Computed values

Within Buckingham (force field), brookite TiO2 [Pbca] is found to have a volume of 11 Å³/atom. When it is measured, the volume is 10.72 Å³/atom (diffraction).

Nb₂TiVO₈ [Cm, monoclinic] was studied in PET-OMat-S (machine-learned potential), where its volume equals 14 Å³/atom.